First-principles data

Calculations on half-Heusler MgLiAs (at 5 GPa) with PET-OMat-S (machine-learned potential) yield a V/N of 18 Å^3/atom. Calculations on PtTa2W in P4/mmm with r2SCAN yield a Debye temperature from elastic wave velocities of 285.8 K. With PBEsol, we obtain for TlSbTe2 in R-3m a Voigt–Reuss–Hill shear modulus of 22.08 GPa, a polycrystalline Young's modulus (Hill) of 55.17 GPa, a C11 of 71.92 GPa, a C12 of 17.09 GPa, a C13 of 27.35 GPa and a C33 of 45.89 GPa. With PBEsol, we obtain for HgZnSeTe in R3m a C44 of 16.39 GPa, a Voigt-Reuss-Hill Poisson ratio ν_VRH of 0.342, an aggregate compressional wave velocity VP of 3.206 km s⁻¹, a S-wave velocity of the polycrystalline material of 1.570 km s⁻¹ and a Debye temperature from elastic wave velocities of 172.2 K. With PET-OMAD-S (machine-learned potential), we obtain for Sr4H4BrCl3 in I4mm a Voigt–Reuss–Hill shear modulus of 24.26 GPa, a polycrystalline Young's modulus (Hill) of 60.66 GPa, a maximum zone-centre phonon frequency ω_max of the modelled cell of 965.7 cm-1, a mixing energy relative to SrHCl and SrHBr in the P4/nmm structure of 5.549 meV per atom, a Voigt-Reuss-Hill Poisson ratio ν_VRH of 0.250 and an aggregate compressional wave velocity VP of 4.335 km s⁻¹. With PBEsol+U, we obtain for ordered Mg0.5Zn0.5O in P-6m2 ((0001)-plane biaxial strain: -3%, cell clamped out of plane) a reciprocal of the direction-averaged inverse hole effective mass of 1.072 mₑ, an energy relative to the unstrained structure of 23.84 meV per atom and a ⟨σ∥⟩ (tension positive) of -12.49 GPa. With PBEsol, we obtain for half-Heusler SnAuSc (at 1 GPa) an a-axis lattice constant of 6.400 Å, a calculated density of 9.138 g cm⁻³, a mean distance to the closest neighbouring atom of 2.771 Å, a smallest first-neighbour distance of gold of 2.771 Å, a longest Au bond length in the first coordination shell of 2.771 Å and a relative volume change of -0.937 %. Experiment gives SnAuSc (MgAgAs type, F-43m) at ambient pressure a = 6.419 Å. With r2SCAN, we obtain for rhombohedral MoB2 a D(E) averaged from about 0.2 eV below to about 0.2 eV above EF of 0.298 states/eV per atom, a direction-averaged Drude plasma frequency of 6.283 eV, an unscreened plasma energy in the basal plane of 5.550 eV, an ωp ∥ c of 7.537 eV, a ρ × λ (directional average) of 8.887 10⁻¹⁶ Ω m² and a ρλ perpendicular to the c-axis of 10.56 10⁻¹⁶ Ω m². With r2SCAN, we obtain for NbZrCN in P3m1 an enthalpy of formation of -1.2 eV/atom. Calculations on zinc-blende GaP in F-43m (at 1.5 GPa) with RPBE+D3+SOC yield a me* of 0.31 mₑ. Measurements on GaP (F-43m) at ambient pressure find an electron mass of 0.35 m_e (298 K). With PET-OMAD-S (machine-learned potential), we obtain for CdPbSnSe3 in P3m1 (remark: without LO-TO splitting) a highest optical phonon frequency at Γ of 167 cm-1. Calculations on B4 ZnO with r2SCAN yield a me* of 0.19 mₑ. When it is measured, the electron mass is 0.28 m_e (hexagonal (C6v), single crystal). With PBEsol, we obtain for argutite (GeO2) (ε_biax = -1.5% in the (001) plane) a S-wave velocity of the polycrystalline material of 4.664 km s⁻¹ and a Debye temperature from elastic wave velocities of 736.7 K. Experiment gives unstrained GeO2 (rutile, P42/mnm) a transverse speed of sound of 4.85 km/s (polycrystal) and a Debye temperature of 773.3 K (293 K, from elastic constants, Hill average of single-crystal elastic constants, ultrasonic pulse). With PBEsol, we obtain for tetragonal ZrO2 (+3% uniaxial deformation along [110]) a V/N of 11 Å^3/atom. Measurements on unstrained ZrO2 (P42/nmc) find a volume of 11.16 Å³/atom (diffraction). With WC, we obtain for NaNCO in R3m a V/N of 14 Å^3/atom. In experiments on NaNCO (R3m), the volume is 13.93 Å³/atom (diffraction). With revPBE, we obtain for WC-type NbN a calculated electronic band gap of 0.0 eV. Experimentally, NbN (δ, cubic, Fm-3m) has a band gap of 0 eV (a metal, no gap).